| Compound | Space group | Case | Theory | Remark | Result | lab value |
|---|---|---|---|---|---|---|
| Cs2CaCl2I2 | I4/mmm | - | r2SCAN+D3(BJ)-ATM+SOC | - | average volume per atom 40.3 Å³ per atom | - |
| Cs2Ag2ZrS3Se | P1 | - | HSE06 | - | computed bandgap 2.98 eV | - |
| Hg4ZnSe2Te3 | Imm2 | +1.5% [001]/[010] shear strain | r2SCAN | without LO-TO splitting | maximum zone-center phonon frequency (no LO-TO splitting) 179 cm-1 | - |
| InNbO4 | Pnc2 | -1.2% biaxial strain parallel to (001) | r2SCAN+D3(BJ) | - | static dielectric constant κ 18.5 | - |
| K2CaZrS4 | P2/m | - | PET-OMat-S (machine-learned potential) | - | average volume per atom 25.2 Å³ per atom | - |
| Cu2GeS3 | P31m | - | PET-OMat-S (machine-learned potential) | - | E_form -0.25 eV per atom | Cu2GeS3 (Cc): formation enthalpy = -214 kJ/mol (by electromotive force measurements) |
| Ca2SeS2 | C2/m | - | rMGGAC | - | computed bandgap 1.67 eV | - |
| OsSbS | P21/c | - | PBEsol | without LO-TO splitting | maximum zone-center phonon frequency (no LO-TO splitting) 443 cm-1 | - |
| Zn2ScGa3O8 | R-3m | - | MACE-MPA-0 (machine-learned potential) | without LO-TO splitting | maximum zone-center phonon frequency (no LO-TO splitting) 634 cm-1 | - |
| Heusler ScCu2In | Fm-3m | -1% biaxial strain in the (001) plane | r2SCAN | - | average volume per atom 16.0 Å³ per atom | unstrained ScCu2In (Fm-3m): volume = 16.09 Å³/atom (diffraction) |
| Zn6S3Se2Te | P3m1 | -0.75% biaxial strain in the (0001) plane | HSE06 | - | lattice parameter along the a axis 3.954 angstrom; unit-cell parameter c 19.69 angstrom; mass per unit volume 4.820 g/cm^3; avg. NN distance rNN 2.400 angstrom; smallest first-neighbour distance of zinc 2.351 angstrom; largest Zn–ligand distance in the first coordination shell 2.654 angstrom | - |
| Ag2B | P6_3/mmc | - | r2SCAN | - | bulk resistivity at room temperature 11.3 μΩ cm | - |
| Au2InAlS2Se2 | C2 | - | MACE-MPA-0+D3(BJ) (machine-learned potential) | - | E_form -0.44 eV per atom | - |
| Be2Zn2STe3 | Pmm2 | - | AM05 | - | harmonic mean of the directional hole effective masses 0.289 mₑ | - |
| ZnAlGaSe2STe | P1 | - | HSE06 | - | E_form -0.81 eV per atom | - |
| C2GeSi7 | R3m | - | PET-OMAD-S (machine-learned potential) | - | bulk modulus 105 GPa | - |